Within r2SCAN, WNi6Rh2 intermetallic (C2/m) is found to have a net spin moment of 0.38 μB per atom.
Within r2SCAN, AgTaO3 (R3c) is found to have an EFG V_zz (O) of -1.28 ×10²¹ V/m², an electric field gradient asymmetry η at the oxygen nucleus of 0.87, an O quadrupolar coupling constant C_Q (absolute value) of 0.790 MHz and a position of the highest-frequency peak in the oxygen NQR spectrum of 0.213 MHz.
barium strontium sulfide (Ba3SrS) (Pm-3m) was studied in r2SCAN+rVV10, where its mean atoms-in-molecules (AIM) basin volume for Ba equals 45.2 Å3, its mean atoms-in-molecules (AIM) basin volume for Sr equals 82.7 Å3 and its mean atoms-in-molecules (AIM) basin volume for S equals 37.2 Å3.
lead nickel plutonium oxide (PbNiPuO6) (P-31c) was studied in r2SCAN+U, where its theoretical fundamental gap including spin–orbit effects equals 0.00 eV.
Sn3Te2Se (C2/c) was studied in HSE06, where its theoretical energy gap equals 0.00 eV.
Within r2SCAN+rVV10, Rb2O2Br2 (P-3m1) is found to have a theoretical minimum direct band gap of 2.12 eV.
Within r2SCAN+rVV10, C30H22N2S6 (P-1) is found to have an average net Bader charge per C atom of 0.00 e, an average net Bader charge per H atom of 0.05 e, an average net Bader charge per N atom of -1.28 e and an average net Bader charge per S atom of 0.26 e.
Within r2SCAN, manganese palladium germanide (MnPd8Ge2) (Cm) is found to have a net spin moment of 0.00 μB per atom.
barium tin telluride (BaSn4Te5) (Immm) was studied in r2SCAN+rVV10, where its dE_g/dP equals -69.6 meV/GPa, its theoretical change in band gap per unit volumetric strain equals 2.92 eV, its theoretical slope of the minimum direct gap vs. ln(V/V_0) equals 2.99 eV and its bulk modulus (K) equals 41.9 GPa.
W6Mo5Fe intermetallic (P-1) was studied in r2SCAN, where its largest sphere-integrated spin magnetisation equals 2.87 Bohr magnetons.
Within r2SCAN, Au5Zn5Ga2 intermetallic (P-1) is found to have a nearest-neighbour Au–Ga distance of 2.60 angstrom and a nearest-neighbour Au–Zn distance of 2.64 angstrom.
Fe5Sn (Cmmm) was studied in r2SCAN, where its DOS at the Fermi level (SOC included) equals 0.67 per eV per atom.
Within r2SCAN+U, silver iron oxide (Ag3FeO4) (I-42m) is found to have an Ag 4d contribution to N(E_F) in states per eV per Ag atom of 0.46, a Fe 3d contribution to N(E_F) in states per eV per Fe atom of 0.22 and an O 2p contribution to N(E_F) in states per eV per O atom of 0.53.
Within r2SCAN+rVV10, C6H2CaO4S (Pbcm) is found to have an average volume per atom of 11.7 Å³/atom. As measured, C6H2CaO4S (Pbcm) has a volume of 11.92 Å³/atom (293 K, diffraction).
Pd5Pt4Ag intermetallic (P4/mmm) was studied in r2SCAN, where its net spin moment equals 0.23 μB per atom.
Within r2SCAN, hafnium titanium cobalt arsenide (Hf3Ti3CoAs2) (P-62m) is found to have a Ti quadrupolar coupling constant C_Q (absolute value) of 12.0 MHz, a position of the highest-frequency peak in the titanium NQR spectrum of 2.48 MHz, an EFG V_zz (Co) of 7.65 ×10²¹ V/m², an electric field gradient asymmetry η at the cobalt nucleus of 0.00, a Co quadrupolar coupling constant C_Q (absolute value) of 77.7 MHz and a position of the highest-frequency peak in the cobalt NQR spectrum of 16.6 MHz.